Formula; Symmetry; Case; Theory; Remark; Result; measured
Cd2O8Zr3; No. 12; -; GGA-PBEsol; -; mean electron mass 0.47 m_e; -
ClF6Rb; No. 166; on the lattice of KClF6; AM05; -; calculated band gap 3.33 eV; -
CaMoO4; No. 88; at 16 GPa; r²SCAN; -; volume 11.4 Å³/atom; CaMoO4 (I41/a) at ambient pressure: volume = 12.98 Å³/atom (diffraction)
brownmillerite-type In2O5Sr2; -; -0.5% uniaxial strain along [010]; HSE; -; "longest distance from In to its first shell of neighbours 2.268 Å; mean transverse strain 0.163 %"; -
MnN3Sr3; No. 176; spins alternating (0001) planes; HSE; -; net moment 0.00 μB/atom; -
β-O8U3; -; -; HSE; doubtful: it includes the strain energy of another functional's geometry; energy of formation -3.46 eV/atom; O8U3 (orthorhombic, Amm2): formation enthalpy = -3574.8 kJ/mol (298 K)
MoS4Ta; No. 187; -; rev-vdW-DF2; -; density of states within about 0.2 eV of the Fermi level 0.411 states/eV per atom; -
O2Sn; No. 12; -; HISS; -; calculated band gap 4.49 eV; O2Sn (P42/mnm): band gap = 3.6 eV (bulk)
BiS2; No. 12; -; r2SCAN+D3(BJ); -; volume 24.0 Å³/atom; -
Ag2Au2Ga; No. 127; -; r²SCAN; -; "density 12.13 g/cm³; mean distance to the nearest neighbour 2.656 Å; lattice constant a 6.749 Å; lattice constant c 4.083 Å; shortest distance from Au to another atom 2.573 Å"; -
GeLiNaO6Te; No. 146; on the lattice of NaLiTiTeO6; r²SCAN; -; mean electron mass 0.47 m_e; -
C30H12O4; P-1; at 2 GPa; HSE06+D3; -; "longest distance from H to its first shell of neighbours 1.082 Å; change in volume -10.18 %"; -
Ir2Si2Sr; No. 139; -; HSE; doubtful: it includes the strain energy of another functional's geometry; energy of formation -0.99 eV/atom; -
Pb3SSe2; No. 15; -; PET-OMAD-S (machine-learned potential); -; volume 27.5 Å³/atom; -
C2Cl4N3P; No. 63; at 8 GPa; GW (G₀W₀@HSE06); -; calculated smallest direct gap 5.641 eV; -
Hg5MgS3Te3; No. 156; -; r²SCAN; -; volume 30.4 Å³/atom; -